First-principles data

BiInPBr, 2D slab, +4% in-plane biaxial strain
functional: MACE-MPA-0 (machine-learned potential)
remark: without LO-TO splitting
highest optical phonon frequency at Γ: 210 1/cm

HfTe2 (P-3m1)
functional: PBE+D3(BJ)
formation energy: -0.8 eV atom⁻¹

Pb2F2ClBr (P4mm), -1.5% strain applied along the [100] axis
functional: DFT (PBE)
remark: doubtful
hole conductivity effective mass (directional harmonic mean): 1.446 m_0

TiO2(B) (C2/m), +0.75% (100) biaxial strain
functional: MACE-MPA-0 (machine-learned potential)
average volume per atom: 12 Å3/atom
experiment: unstrained TiO2 (P42/mnm): volume = 10.38 Å³/atom (diffraction)

monoclinic Gd2O3 (C2/m), -1.2% biaxial strain in the (001) plane
functional: rigid-ion Morse (force field)
E_strained − E_unstrained: 2.609 meV per atom
average in-plane normal stress (+ tensile, − compressive): -2.442 GPa

GaSc4In2N7 (Imm2)
functional: MACE-MPA-0 (machine-learned potential)
formation energy: -1.0 eV atom⁻¹

stumpflite (PtSb), +1% (0001) biaxial strain
functional: r2SCAN meta-GGA
lattice constant a: 4.217 Å
unit-cell parameter c: 5.485 Å
ρ: 12.46 g/cm^3
average nearest-neighbor distance: 2.768 Å
shortest bond length from Sb to its first coordination sphere: 2.794 Å
maximum first-shell Sb–neighbour separation r_max: 2.794 Å
experiment: unstrained PtSb (NiAs type, P63/mmc): a = 4.13, c = 5.47 Å

KBiO2 (P4mm)
functional: SevenNet-l3i5 (machine-learned potential)
remark: doubtful: it relaxed to a cell whose proportions differ from the given one's by over 8%
average volume per atom: 19 Å3/atom
experiment: KBiO2 (C2/c): volume = 18.92 Å³/atom (diffraction)

PtCo3Fe2 (Cmmm), -0.8% (100) biaxial strain
functional: DFT (PBEsol)
density of electronic states g(E) within roughly 0.2 eV on either side of the Fermi level: 0.853 states/eV per atom
electron spin polarization in an energy window around E_F: -61.18 %
maximum site-projected spin moment: 2.703 Bohr magnetons
E_strained − E_unstrained: 2.267 meV per atom
average in-plane normal stress (+ tensile, − compressive): -3.845 GPa

Ru6Rh7Co (P3m1), +2% biaxial strain in the (0001) plane
functional: MACE-MPA-0 (machine-learned potential)
E_strained − E_unstrained: 20.44 meV per atom
average in-plane normal stress (+ tensile, − compressive): 11.22 GPa

AlB2 (P6/mmm), +1.5% (10-10) biaxial strain
functional: DFT (PBEsol)
average volume per atom: 9 Å3/atom

CoCu (P-6m2), +2.25% biaxial strain in the (10-10) plane, other dimensions held
functional: DFT (PBEsol)
average nearest-neighbor distance: 2.475 Å
shortest bond length from Co to its first coordination sphere: 2.475 Å
maximum first-shell Co–neighbour separation r_max: 2.582 Å

GaP (R-3m), -1.6% biaxial strain in the (10-10) plane
functional: DFT (PBE)
hole conductivity effective mass (directional harmonic mean): 0.218 m_0
E_strained − E_unstrained: 5.977 meV per atom
average in-plane normal stress (+ tensile, − compressive): -2.780 GPa
experiment: unstrained GaP (F-43m): hole mass = 0.5 m_e (298 K)

Mg4YbSrSb4 (P2/m)
functional: DFT (PBEsol)
K_0: 42 GPa

NbTaP2 (P3m1)
functional: DFT (PBE)
avg. Fermi velocity v_F: 2.016 10⁵ m/s

InSc3N4 (R-3m)
functional: DFT (PBEsol)
hole conductivity effective mass (directional harmonic mean): 0.388 m_0